First-principles data

Measurements on CsI (Pm-3m) find a volume of 47.62 Å³/atom (diffraction). DFT (PBE) gives CsCl-type CsI (space group Pm-3m) an average volume per atom of 51 Å3/atom.
SevenNet-0+D3(BJ) (machine-learned potential) gives a neutral missing Te atom in cubic Cd4TeSe3 (space group P-43m) (pure-element reservoirs, 32-atom supercell) an E_form of 2.3 eV.
In the lab, BaSnO3 (Pm-3m) shows a longitudinal speed of sound of 6373 m/s (cubic, ceramic, ultrasonic pulse-echo), a transverse speed of sound of 3.814 km/s (polycrystal, 95% dense, ultrasonic pulse-echo) and a Debye temperature of 522 K (cubic, ceramic, from elastic constants, about 95% dense, ultrasonic pulse-echo). DFT (PBEsol) predicts that cubic perovskite BaSnO3 has a speed of sound (longitudinal, polycrystalline) of 6.250 km/s, a polycrystalline transverse sound velocity of 3.673 km/s and a θD^el of 502.5 K.
DFT (PBEsol) predicts that a tetragonal Ru-Rh-Al compound RuRhAl2(110) slab (space group P4/mmm) (4.2 Å thin film) has a mean NN distance of 2.544 angstrom, a film thickness (nucleus to nucleus) of 2.104 angstrom and a shortest nearest-neighbor distance of 2.543 angstrom.
Measurements on SrTiO3 (I4/mcm) find a volume of 11.84 Å³/atom (diffraction). r2SCAN+D3(BJ)-ATM gives antiferrodistortive SrTiO3 an average volume per atom of 12 Å3/atom.
DFT (PBEsol) gives a monoclinic Fe-Co compound Fe4Co(100) slab (space group C2/m) (5.7 Å thin film) a vacuum work function of 4.2 eV.
hybrid DFT (HSE06) predicts that a (100) film of gallium oxide Ga2O3 (~12 Å thick) has a calculated Eg^dir of 3.777 eV.
DFT (PBEsol) predicts that a substitutional Pb impurity at the Sc site in rhombohedral scandium indium aluminum oxide ScIn2AlO6 (space group R3) (1/4 substitution) has a largest on-site spin moment of 0.196 Bohr magnetons.